* tetragonal Co₄AgRu₅ [P4/mmm, #123], uniaxial [100] strain of -2%: DFT (r2SCAN) (remark: doubtful) cell volume per atom 12.7 Å³ per atom
* hexagonal CsScS₂ [P6₃/mmc, #194], pressure: 1 GPa: PET-OMAD-S (machine-learned potential) cell volume per atom 24.3 Å³ per atom
* trigonal AgCo₄Ni₃ [P3m1, #156]: MACE-MPA-0 (machine-learned potential) cell volume per atom 11.9 Å³ per atom
* monoclinic Hg₅Sn₂S₇ [C2/m, #12], pressure: 2 GPa: PET-MAD-S 1.6 (machine-learned potential) cell volume per atom 21.3 Å³ per atom
* monoclinic RhLiZnGa [Pm, #6]: DFT (PBEsol) cell volume per atom 13.6 Å³ per atom
* Ag3AlF8 [C222], +1% uniaxial strain along [100]: DFT (r2SCAN) cell volume per atom 15.4 Å³ per atom
* hexagonal CoPb₈ [P-62m, #189]: vdW-DF3-opt2 cell volume per atom 27.8 Å³ per atom
* tetragonal Fe₃Pt₂Pd₅ [P4/mmm, #123]: DFT (LDA) (remark: doubtful) cell volume per atom 13.5 Å³ per atom
* C10H24N2NiO6 [C2], at 4 GPa: rVV10 cell volume per atom 7.2 Å³ per atom [experiment: C10H24N2NiO6 (C2) at ambient pressure: volume 8.98 Å³/atom (293 K, diffraction)]
* trigonal VSn₃Se₅Te₃ [P3m1, #156]: r2SCAN+rVV10 cell volume per atom 27.3 Å³ per atom
* Li2MnZrSe4 [P2/m], no spin: DFT (PBEsol) cell volume per atom 18.1 Å³ per atom
* orthorhombic CoPtNiSi₃ [Pmm2, #25]: PET-OMat-S (machine-learned potential) (remark: doubtful: it relaxed to a cell whose proportions differ from the given one's by over 8%) cell volume per atom 13.8 Å³ per atom
* orthorhombic FeCoMn [Pnma, #62], uniaxial [010] strain of +2%: DFT (PBEsol) cell volume per atom 10.1 Å³ per atom
* zircon-type LuVO₄, uniaxial [110] strain of -0.5%: DFT (PBEsol) cell volume per atom 12.7 Å³ per atom [experiment: unstrained LuVO4 (I41/amd): volume 12.80 Å³/atom (298 K, diffraction)]
* monoclinic InGaPAs [Cm, #8], uniaxial [001] strain of +2%: DFT (LDA) cell volume per atom 23.8 Å³ per atom
* tetragonal Hf₂RhHg₃ [P4mm, #99]: PET-MAD-S 1.6 (machine-learned potential) cell volume per atom 19.9 Å³ per atom
* cubic CrHf₂Pd [Fm-3m, #225]: DFT (r2SCAN) cell volume per atom 16.9 Å³ per atom
* tetragonal FeCu₁₂In₃ [P4/mmm, #123], uniaxial [100] strain of +3%: DFT (PBEsol) cell volume per atom 13.1 Å³ per atom
* BaZn2Bi2 [I4/mmm], +1.5% uniaxial strain along [110]: DFT (PBEsol) cell volume per atom 27.4 Å³ per atom
* monoclinic Cu₄Ag₂Al₉ [C2, #5]: PET-MAD-S 1.6 (machine-learned potential) cell volume per atom 14.7 Å³ per atom
* monoclinic Hf₂CoNiSi₂Ge₂ [Pm, #6], Pm configuration, 50% heteroatomic pairs: DFT (r2SCAN) cell volume per atom 14.5 Å³ per atom
* D019 Fe₃Ge: BEEF-vdW cell volume per atom 12.2 Å³ per atom [experiment: volume 12.21 Å³/atom (diffraction)]
* PtPdPb4 [P4/mmm]: DFT (PBEsol) cell volume per atom 24.9 Å³ per atom
* YPd5Al2 [I4/mmm], at 15 GPa: BEEF-vdW cell volume per atom 14.9 Å³ per atom
* Mg3Lu4Al [P4/mmm], -1.2% biaxial strain in the (001) plane: PET-OMat-S (machine-learned potential) cell volume per atom 24.7 Å³ per atom
* triclinic C₁₀H₂F₄O₂Te [P-1, #2]: r2SCAN+D3(BJ) cell volume per atom 12.3 Å³ per atom
* triclinic TaV₅Nb [P-1, #2], pressure: 10 GPa: DFT (PBEsol) cell volume per atom 13.7 Å³ per atom
* tetragonal Au₅Mn₂Sb [I4/mmm, #139]: DFT (r2SCAN) cell volume per atom 18.1 Å³ per atom
* monoclinic Cs₂CoSeSF [Cm, #8], uniaxial [11-20] strain of +2%: r2SCAN+rVV10 cell volume per atom 23.0 Å³ per atom
* rhombohedral Ga₃In₄As₄Sb₃ [R3m, #160]: MACE-MPA-0 (machine-learned potential) cell volume per atom 29.7 Å³ per atom
* tetragonal SnPb₄S₂Te₃ [I4mm, #107], +1.6% biaxial strain parallel to (001): DFT (PBEsol) cell volume per atom 30.9 Å³ per atom
* tetragonal CrPd₉Ag₂ [P4/mmm, #123], non-spin-polarized: DFT (r2SCAN) cell volume per atom 15.0 Å³ per atom